Simulation summary

When Si$_2$GeO$_6$ [C222] (-1% isotropic strain within the (010) plane) is calculated with HSE06@PBE, the calculated minimum direct energy gap is 6.735 eV.
We ran SCAN on a sheet of Sn$_2$Pb$_2$S$_3$Te (remark: doubtful: it includes the strain energy of another functional's geometry) and found that its E$_f$ is -0.4 eV/atom.
When YInN$_2$ [P4/mmm] is calculated with DFT (PBEsol) (remark: without LO-TO splitting), the ω$_{max}$(Γ) is 461 cm⁻¹.
We ran CHGNet 0.3.0 (machine-learned potential) on NiRu [R$\bar{3}$m] (+3.6% isotropic strain within the (0001) plane) and found that its V/N is 13 Å³/atom.
When a sheet of Nb$_2$Se$_2$STe (+2% in-plane uniaxial strain perpendicular to the shortest lattice vector) is calculated with DFT (PBEsol), the calculated energy gap is 0.0 eV.
We ran EAM (force field) on Fe$_2$Co$_2$PtNi [P4mm] and found that its compression modulus is 204 GPa.
We ran PBE+U on CaP2Cr2O8 [R-3] and found that its V/N is 12 Å³/atom. When CaP2Cr2O8 (C2/c) is measured, the volume is 12.50 Å³/atom (diffraction).
When MgIn2Se4 [R-3m] is calculated with PBE+D2 (remark: doubtful: it includes the strain energy of another functional's geometry), the energy difference ΔE with respect to the I$\bar{4}$2d phase is -23.67 meV/atom.
We ran PET-MAD-S 1.6 (machine-learned potential) on ordered SnS$_{1.75}$Se$_{0.25}$ [R3m] (remark: without LO-TO splitting) and found that its ω$_{max}$(Γ) is 321 cm⁻¹.
We ran AM05 on MnB$_2$ [P6/mmm] (+1.5% isotropic strain within the (0001) plane) and found that its density of states within about 0.4 eV of the Fermi energy is 0.273 states/eV per atom and its largest on-site spin moment is 2.203 Bohr magnetons. Experimentally, unstrained MnB2 (P6/mmm) has an ordered moment of 2.6 μB (for Mn, 77 K).
We ran PET-OMat-S (machine-learned potential) on Ti$_2$TaNbB$_8$ [Pmmm] and found that its V/N is 9 Å³/atom.
When Li$_3$Bi$_2$PS$_6$ [P$\bar{3}$m1] is calculated with rev-vdW-DF2, the CBM effective mass is 0.25 m_e.